Compound, Space group, Method, Atomic volume [A^3/atom], experimental value
orthorhombic CsPbBr3, Pnma, DFT-r2SCAN, 38.5, volume = 39.83 Å³/atom (diffraction)